{"compound": "Sc3AlN4", "space_group": "Cmmm", "method": "HSE06", "calculated energy band gap [eV]": 1.33}
{"compound": "WMo2Mn", "space_group": "F-43m", "method": "RPA@PBEsol", "remark": "doubtful: it includes the strain energy of another functional's geometry", "ΔEf [eV/atom]": 0.11}
{"compound": "V2Co3", "space_group": "I4/mmm", "method": "LDA", "density of states within about 0.2 eV of the Fermi energy [states/eV per atom]": 1.063, "spin polarization near the Fermi level [%]": -18.71, "largest local magnetic moment (spin contribution) [μB]": 0.918}
{"compound": "Cs2PtCl2Br2", "space_group": "Pmm2", "method": "HSE06", "volume per atom [A^3/atom]": 41.1}
{"compound": "Hf5Pt3", "space_group": "P-4m2, no. 115", "system": "ε_[001] = +3%, uniaxial", "method": "r2SCAN", "unit-cell edge length a [Å]": 5.266, "c-axis lattice parameter [Å]": 5.436, "mass per unit volume [g/cc]": 16.28, "mean distance to the closest neighbouring atom [Å]": 2.713, "distance from hafnium to the closest atom in its first coordination shell [Å]": 2.623, "longest Hf–X distance (X = first-shell neighbor) [Å]": 3.430}
{"compound": "La2PtTe", "space_group": "R-3m, no. 166", "method": "PBEsol", "density of states within about 0.2 eV of the Fermi energy [states/eV per atom]": 0.571, "mean Fermi speed [10⁵ m/s]": 3.042}
{"compound": "Mg5S4Se", "space_group": "R3m", "method": "r2SCAN", "harmonic average of the effective mass of holes over crystal directions [mₑ]": 0.754}
{"compound": "AuTa2Zn", "space_group": "P4/mmm, no. 123", "method": "HSE06", "lowest q = 0 optical phonon frequency ν_opt (minus sign if imaginary) [cm^-1]": 91.18}
{"compound": "Ge3Si11", "space_group": "R3m", "method": "GFN1-xTB (tight binding)", "harmonic average of the effective mass of holes over crystal directions [mₑ]": 0.270}
{"compound": "GaBiTe2", "space_group": "C2/m", "method": "r2SCAN", "volume per atom [A^3/atom]": 31.1}
{"compound": "AlMnNiRu", "space_group": "F-43m, no. 216", "system": "ε_[001] = +1.5%, uniaxial", "method": "r2SCAN+rVV10", "volume per atom [A^3/atom]": 12.6}
{"compound": "NiSeTe", "space_group": "Pmn21, no. 31", "method": "LDA", "volume per atom [A^3/atom]": 19.1}
{"compound": "CaO4PbRb2", "space_group": "P2/m, no. 10", "method": "HSE06", "calculated energy band gap [eV]": 2.47}
{"compound": "chalcopyrite ZnGeP2", "space_group": "I-42d", "method": "PBEsol", "remark": "doubtful", "mean high-frequency relative permittivity": 12.28, "n_avg (long-wavelength limit, mean over directions)": 3.505, "measured": "electronic permittivity 10.07 (chalcopyrite), refractive index 3.09 (chalcopyrite)"}
{"compound": "AsGeV", "space_group": "I4mm, no. 107", "system": "at the lattice parameters of NbGeAs", "method": "PBEsol+DMFT", "long-time d-shell moment in the paramagnet (maximum over sites) [μB]": 0.420, "largest instantaneous d-electron local moment [μB]": 1.979, "quasi-particle mass in units of the bare band mass": 1.392}
{"compound": "InPPt5", "space_group": "P4/mmm, no. 123", "method": "LDA", "lowest q = 0 optical phonon frequency ν_opt (minus sign if imaginary) [cm^-1]": 60.33}
{"compound": "AsLiSn", "space_group": "R-3m, no. 166", "system": "under biaxial strain of -3% in the (10-10) plane", "method": "PET-OMAD-S (machine-learned potential)", "volume per atom [A^3/atom]": 21.0}
{"compound": "Au5Cd", "space_group": "P-62m, no. 189", "method": "PET-MAD-S 1.6 (machine-learned potential)", "ΔEf [eV/atom]": -0.08}
{"compound": "Ca3AsF3", "space_group": "P21/m", "method": "LDA", "ΔEf [eV/atom]": -2.96}
{"compound": "C6Si5W", "space_group": "C222, no. 21", "method": "r2SCAN", "unit-cell edge length a [Å]": 4.427, "b [Å]": 13.33, "c-axis lattice parameter [Å]": 4.443, "mass per unit volume [g/cc]": 5.022, "mean distance to the closest neighbouring atom [Å]": 1.911}
{"compound": "S2Zr", "space_group": "R-3m, no. 166", "system": "under biaxial strain of -3% in the (0001) plane", "method": "HSE06+D3(BJ)", "calculated lowest direct band-gap energy E_dir [eV]": 2.493}
{"compound": "Be4KLi2NaSb4", "space_group": "C2/m, no. 12", "method": "PBEsol", "remark": "doubtful", "static dielectric constant κ": 15.7}
{"compound": "Cs2K3NaH4F2", "space_group": "C2", "system": "+0.5% biaxial strain in the (001) plane", "method": "HSE06", "calculated lowest direct band-gap energy E_dir [eV]": 4.292}
{"compound": "Ir3Mg", "space_group": "Imm2, no. 44", "system": "at 3 GPa", "method": "PBEsol", "density of states within about 0.2 eV of the Fermi energy [states/eV per atom]": 0.460, "mean Fermi speed [10⁵ m/s]": 5.607}
{"compound": "Bi3O12Sb3W", "space_group": "R3, no. 146", "method": "PBEsol", "aggregate compressional wave velocity VP [km/s]": 3.320, "vt (polycrystal) [km/s]": 1.742, "Debye temperature (elastic) [K]": 234.8}
{"compound": "wurtzite-stannite CdCu2S4Si", "system": "ε_[010] = +0.75%, uniaxial", "method": "LDA", "calculated lowest direct band-gap energy E_dir [eV]": 0.967, "measured": "unstrained CdCu2S4Si (Pmn21): band gap 2.52 eV (powder, UV/Vis/NIR diffuse reflectance)"}
{"compound": "ordered MgS0.25Te0.75", "space_group": "Cm, no. 8", "system": "under biaxial strain of +1% in the (001) plane", "method": "r2SCAN", "static dielectric constant κ": 7.4}
{"compound": "AlOZr6", "space_group": "R-3, no. 148", "method": "HSE06", "volume per atom [A^3/atom]": 19.8}
{"compound": "PtS6Se2Sn3", "space_group": "P3m1, no. 156", "method": "PET-OMat-S+D3(BJ) (machine-learned potential)", "ΔEf [eV/atom]": -0.48}
{"compound": "AsAuCa", "space_group": "Amm2, no. 38", "method": "PBEsol", "volume per atom [A^3/atom]": 22.2}
{"compound": "SSe2TeZn4", "space_group": "P-4m2, no. 115", "method": "PET-MAD-S 1.6 (machine-learned potential)", "volume per atom [A^3/atom]": 23.3}
{"compound": "C", "space_group": "Fd-3m, no. 227", "system": "under biaxial strain of +3% in the (110) plane", "method": "PET-OMat-S+D3(BJ) (machine-learned potential)", "volume per atom [A^3/atom]": 6.0, "measured": "unstrained C (Fd-3m): volume 5.67 Å³/atom (303 K, diffraction)"}